Relaxed structures from a DFT study of Hf on Mo's site in MoS2 (P63/mmc)

They can include metastable forms and reference structures, such as a clean host or a free molecule. Learned potentials proposed many of the starting structures, and made any amorphous part.

A periodic cell (HfMo17S36), relaxed in DD-RSH-CAM:
54
Lattice="9.5196 0 0 4.7598 8.2442 0 0 0 12.4361" pbc="T T T"
S 1.677 0.865 1.543
S 7.85 0.87 1.538
S 9.52 3.771 1.545
S 4.763 0.914 1.575
S 3.171 3.665 1.581
S 6.354 3.667 1.585
S 4.763 6.42 1.586
S 7.944 6.421 1.571
S 11.103 6.421 1.573
Mo 3.199 1.815 3.104
Mo 6.312 1.817 3.104
Hf 9.508 1.821 3.104
Mo 4.753 4.576 3.103
Mo 7.928 4.621 3.103
Mo 11.103 4.613 3.104
Mo 6.377 7.302 3.104
Mo 9.518 7.327 3.104
Mo 12.662 7.305 3.104
S 4.764 0.914 4.634
S 3.171 3.666 4.626
S 6.353 3.667 4.622
S 4.764 6.419 4.622
S 7.944 6.421 4.637
S 11.103 6.42 4.635
S 1.676 0.865 4.665
S 7.85 0.869 4.671
S 9.52 3.771 4.662
S 3.175 1.83 7.792
S 6.348 1.831 7.791
S 9.521 1.831 7.792
S 4.761 4.579 7.792
S 7.934 4.579 7.792
S 11.108 4.58 7.791
S 6.348 7.328 7.793
S 9.521 7.329 7.791
S 12.694 7.328 7.791
Mo 1.591 0.921 9.326
Mo 4.764 0.921 9.325
Mo 7.938 0.921 9.325
Mo 3.178 3.669 9.325
Mo 6.351 3.669 9.325
Mo 9.525 3.669 9.324
Mo 4.765 6.417 9.325
Mo 7.938 6.417 9.325
Mo 11.111 6.417 9.325
S 3.173 1.834 10.86
S 6.346 1.833 10.859
S 9.52 1.834 10.858
S 4.76 4.582 10.858
S 7.934 4.582 10.858
S 11.105 4.583 10.858
S 6.346 7.331 10.859
S 9.521 7.331 10.859
S 12.692 7.33 10.858

A periodic cell (HfMo17S36, charge -1, net moment 1 μB), relaxed in DD-RSH-CAM:
54
Lattice="9.5196 0 0 4.7598 8.2442 0 0 0 12.4361" pbc="T T T"
S 1.673 0.87 1.536
S 7.852 0.872 1.532
S 9.521 3.765 1.537
S 4.763 0.913 1.566
S 3.171 3.666 1.582
S 6.352 3.668 1.583
S 4.763 6.418 1.583
S 7.942 6.42 1.571
S 11.102 6.422 1.566
Mo 3.204 1.817 3.105
Mo 6.31 1.821 3.104
Hf 9.509 1.823 3.105
Mo 4.755 4.578 3.104
Mo 7.927 4.614 3.105
Mo 11.106 4.616 3.105
Mo 6.371 7.305 3.104
Mo 9.518 7.328 3.105
Mo 12.665 7.302 3.104
S 4.764 0.912 4.643
S 3.171 3.665 4.627
S 6.352 3.667 4.625
S 4.764 6.417 4.626
S 7.942 6.42 4.638
S 11.103 6.421 4.643
S 1.673 0.869 4.673
S 7.852 0.87 4.677
S 9.521 3.765 4.673
S 3.175 1.833 7.79
S 6.347 1.833 7.79
S 9.521 1.833 7.79
S 4.761 4.581 7.789
S 7.934 4.58 7.79
S 11.107 4.581 7.79
S 6.347 7.329 7.79
S 9.521 7.329 7.79
S 12.694 7.329 7.79
Mo 1.591 0.92 9.325
Mo 4.764 0.92 9.325
Mo 7.938 0.921 9.325
Mo 3.178 3.669 9.325
Mo 6.35 3.669 9.325
Mo 9.524 3.669 9.324
Mo 4.764 6.416 9.325
Mo 7.937 6.417 9.324
Mo 11.111 6.417 9.324
S 3.174 1.833 10.859
S 6.347 1.833 10.859
S 9.521 1.833 10.86
S 4.76 4.581 10.86
S 7.933 4.581 10.858
S 11.107 4.582 10.859
S 6.347 7.329 10.859
S 9.521 7.329 10.859
S 12.694 7.329 10.859

A periodic cell (HfMo17S36, charge -2), relaxed in DD-RSH-CAM:
54
Lattice="9.5196 0 0 4.7598 8.2442 0 0 0 12.4361" pbc="T T T"
S 1.666 0.876 1.522
S 7.855 0.875 1.523
S 9.523 3.756 1.522
S 4.763 0.913 1.555
S 3.172 3.666 1.581
S 6.351 3.668 1.58
S 4.763 6.418 1.581
S 7.941 6.419 1.572
S 11.103 6.421 1.558
Mo 3.206 1.819 3.104
Mo 6.307 1.824 3.103
Hf 9.514 1.828 3.103
Mo 4.758 4.58 3.103
Mo 7.926 4.607 3.103
Mo 11.11 4.614 3.103
Mo 6.366 7.308 3.103
Mo 9.521 7.33 3.104
Mo 12.667 7.301 3.103
S 3.173 3.666 4.626
S 6.351 3.669 4.625
S 4.763 6.417 4.626
S 7.941 6.418 4.635
S 11.104 6.42 4.649
S 1.666 0.875 4.684
S 4.764 0.913 4.653
S 7.856 0.874 4.684
S 9.523 3.754 4.684
S 3.174 1.833 7.79
S 6.347 1.834 7.79
S 9.52 1.834 7.789
S 4.76 4.582 7.788
S 7.933 4.581 7.791
S 11.107 4.581 7.79
S 6.346 7.329 7.79
S 9.52 7.33 7.79
S 12.694 7.33 7.79
Mo 1.591 0.92 9.325
Mo 4.764 0.92 9.326
Mo 7.938 0.92 9.326
Mo 3.178 3.668 9.326
Mo 6.35 3.668 9.326
Mo 9.524 3.668 9.326
Mo 4.764 6.415 9.326
Mo 7.937 6.416 9.326
Mo 11.111 6.416 9.325
S 3.174 1.833 10.862
S 6.348 1.833 10.862
S 9.521 1.832 10.863
S 4.761 4.58 10.863
S 7.933 4.58 10.861
S 11.108 4.581 10.861
S 6.347 7.328 10.861
S 9.521 7.328 10.861
S 12.694 7.329 10.861

A periodic cell (HfMo17S36, charge +1, net moment 1 μB), relaxed in DD-RSH-CAM:
54
Lattice="9.5196 0 0 4.7598 8.2442 0 0 0 12.4361" pbc="T T T"
S 1.675 0.859 1.537
S 7.847 0.865 1.542
S 9.514 3.773 1.54
S 4.758 0.915 1.571
S 3.181 3.667 1.581
S 6.357 3.663 1.583
S 4.764 6.425 1.582
S 7.953 6.421 1.558
S 11.097 6.411 1.568
Mo 3.196 1.824 3.105
Mo 6.299 1.819 3.108
Hf 9.516 1.827 3.105
Mo 4.763 4.582 3.104
Mo 7.93 4.633 3.107
Mo 11.107 4.605 3.104
Mo 6.393 7.296 3.1
Mo 9.516 7.327 3.104
Mo 12.653 7.293 3.099
S 4.754 0.914 4.638
S 3.178 3.672 4.627
S 6.357 3.665 4.628
S 4.762 6.427 4.623
S 7.95 6.426 4.65
S 11.1 6.415 4.639
S 1.676 0.859 4.67
S 7.845 0.867 4.666
S 9.514 3.773 4.671
S 3.176 1.83 7.795
S 6.346 1.83 7.795
S 9.52 1.831 7.794
S 4.761 4.578 7.795
S 7.935 4.579 7.794
S 11.106 4.578 7.793
S 6.348 7.327 7.795
S 9.52 7.329 7.795
S 12.695 7.328 7.794
Mo 1.592 0.921 9.325
Mo 4.765 0.921 9.327
Mo 7.938 0.921 9.325
Mo 3.178 3.669 9.325
Mo 6.352 3.669 9.325
Mo 9.525 3.669 9.325
Mo 4.765 6.418 9.325
Mo 7.938 6.417 9.325
Mo 11.111 6.417 9.323
S 3.171 1.834 10.857
S 6.347 1.834 10.857
S 9.519 1.834 10.855
S 4.759 4.583 10.855
S 7.932 4.583 10.855
S 11.106 4.584 10.855
S 6.347 7.331 10.855
S 9.52 7.329 10.856
S 12.691 7.33 10.855

A periodic cell (HfMo17S36, net moment 2 μB), relaxed in DD-RSH-CAM:
54
Lattice="9.5196 0 0 4.7598 8.2442 0 0 0 12.4361" pbc="T T T"
S 1.669 0.863 1.53
S 7.851 0.869 1.54
S 9.514 3.766 1.53
S 4.752 0.915 1.563
S 3.184 3.672 1.577
S 6.355 3.664 1.583
S 4.763 6.428 1.585
S 7.954 6.423 1.562
S 11.094 6.408 1.562
Mo 3.195 1.835 3.105
Mo 6.29 1.817 3.106
Hf 9.523 1.834 3.105
Mo 4.767 4.586 3.104
Mo 7.935 4.628 3.105
Mo 11.114 4.598 3.105
Mo 6.396 7.303 3.103
Mo 9.521 7.33 3.105
Mo 12.643 7.287 3.103
S 4.751 0.914 4.646
S 3.184 3.673 4.632
S 6.356 3.664 4.627
S 4.762 6.427 4.623
S 7.953 6.424 4.647
S 11.096 6.408 4.647
S 1.67 0.863 4.679
S 7.85 0.869 4.67
S 9.514 3.766 4.681
S 3.175 1.832 7.792
S 6.346 1.832 7.792
S 9.52 1.832 7.791
S 4.761 4.58 7.791
S 7.934 4.58 7.792
S 11.107 4.58 7.791
S 6.347 7.327 7.792
S 9.52 7.329 7.792
S 12.694 7.329 7.791
Mo 1.591 0.92 9.325
Mo 4.764 0.92 9.325
Mo 7.938 0.92 9.325
Mo 3.178 3.669 9.325
Mo 6.35 3.668 9.324
Mo 9.524 3.668 9.324
Mo 4.764 6.416 9.325
Mo 7.937 6.416 9.325
Mo 11.111 6.417 9.324
S 3.173 1.833 10.858
S 6.348 1.833 10.858
S 9.52 1.833 10.858
S 4.76 4.582 10.858
S 7.933 4.581 10.857
S 11.107 4.582 10.857
S 6.347 7.329 10.857
S 9.52 7.329 10.858
S 12.693 7.329 10.857
